In3P2As (P3m1, #156) was studied in r²SCAN, where its bulk elastic modulus equals 65 GPa.
Within LDA, TaNb2W4Al (P4/mmm) (+3.6% biaxial strain in the (110) plane) is found to have a calculated bandgap energy of 0.0 eV.
MoSeS (C2/m) (-1% biaxial strain in the (100) plane) was studied in PBE+D3(BJ), where its average volume per atom equals 18 Å³ per atom.
Within rev-vdW-DF2, Ga2AlBN4 (P-6m2) is found to have a mh* (harmonic average over directions) of 0.507 m_0.
Within rev-vdW-DF2, W2Sn2S7Se (Cm, #8) is found to have an enthalpy of formation of -0.4 eV per atom.
Within PBEsol, AlB2N2P (P3m1, #156) (remark: without LO-TO splitting) is found to have a highest-frequency Γ mode without LO–TO splitting of 980 1/cm.
Ti2N2O (Cmc21, #36) (-3% uniaxial deformation along [001]) was studied in PBE, where its calculated bandgap energy equals 2.1 eV.
gamma-CuTi-type ZrAg (under biaxial strain of -1.5% in the (100) plane, other dimensions fixed) was studied in r²SCAN, where its D(E) averaged from about 0.2 eV below to about 0.2 eV above EF equals 0.526 states/eV per atom, its Fermi-surface average of vF equals 5.143 10⁵ m/s, its strain energy equals 7.321 meV/atom and its mean in-plane stress (negative in compression) equals -4.069 GPa.
Within r²SCAN, Hf5ZrN6 (P-6m2, #187) (-1% equibiaxial strain in (0001)) is found to have a D(E) averaged from about 0.4 eV below to about 0.4 eV above EF of 0.242 states/eV per atom and a mean in-plane stress (negative in compression) of -6.855 GPa.
HgGaTe2 (R-3m) was studied in PET-OMat-S (machine-learned potential), where its average volume per atom equals 28 Å³ per atom.
Zn2SSe (P-4m2, #115) (-0.5% uniaxial deformation along [100]) was studied in Stillinger-Weber (force field), where its strain energy equals 0.135 meV/atom and its uniaxial stress (+ tensile, − compressive) equals -0.417 GPa.
Within PET-MAD-S 1.6 (machine-learned potential), Cs4SeS4 (P-43m, #215) is found to have a polycrystalline shear modulus in the Voigt-Reuss-Hill approximation of 7.61 GPa, a Young's modulus (Voigt–Reuss–Hill average) of 19.54 GPa, an elastic tensor component C11 of 27.84 GPa, an elastic tensor component C12 of 8.74 GPa, an elastic tensor component C44 of 6.53 GPa and a Poisson's ratio from the Hill-averaged bulk and shear moduli of 0.284.
Within LAK, CsAlO2 (Fd-3m) is found to have a calculated bandgap energy of 5.4 eV.
Within PBE+rVV10L, ReSSe (P-3m1) is found to have a D(E) averaged from about 0.2 eV below to about 0.2 eV above EF of 0.688 states/eV per atom.
Within PBE, Sc3AlO6 (Cm, #8) (remark: doubtful) is found to have a mh* (harmonic average over directions) of 2.829 m_0.
Ba3C (P63/mcm, #193) was studied in PBE+D3(BJ), where its unit-cell parameter a equals 7.533 angstrom, its lattice constant c equals 7.261 angstrom, its crystal density equals 3.946 g/cc and its average nearest-neighbor distance equals 2.787 angstrom.
Within PBEsol, W2MoS6O3 (Cmmm) (at 1 GPa) is found to have a D(E) averaged from about 0.4 eV below to about 0.4 eV above EF of 0.304 states/eV per atom.
Ca4BiI5 (I4/mmm) was studied in PET-OMAD-S+D3(BJ) (machine-learned potential), where its elastic tensor component C11 equals 73.67 GPa, its elastic tensor component C12 equals 6.35 GPa, its elastic tensor component C13 equals 2.37 GPa, its elastic tensor component C33 equals 34.75 GPa and its elastic tensor component C44 equals -4.59 GPa.
CrB (Cmcm) (+1% uniaxial strain along [010]) was studied in PBEsol, where its average volume per atom equals 8 Å³ per atom. In the lab, unstrained CrB (Cmcm) shows a volume of 8.50 Å³/atom (diffraction).
Na4Br3Cl (Pm-3m) (+2% biaxial strain in the (001) plane) was studied in PBEsol, where its average volume per atom equals 26 Å³ per atom.
Within PBE, Si5C2Ge3 (I-4m2) is found to have an average volume per atom of 17 Å³ per atom.
ScInAl2As4 (P3m1) was studied in HSE06, where its calculated smallest direct gap equals 1.815 eV.
InGaAlP3 (P3m1, #156) was studied in MACE-MPA-0 (machine-learned potential), where its min. optical phonon freq. at Γ (imag. as negative) equals 63.79 1/cm.
Within Tersoff (force field), 8H-SiC (-0.8% uniaxial deformation along [1-100]) is found to have a strain energy of 1.024 meV/atom and a uniaxial stress (+ tensile, − compressive) of -4.063 GPa.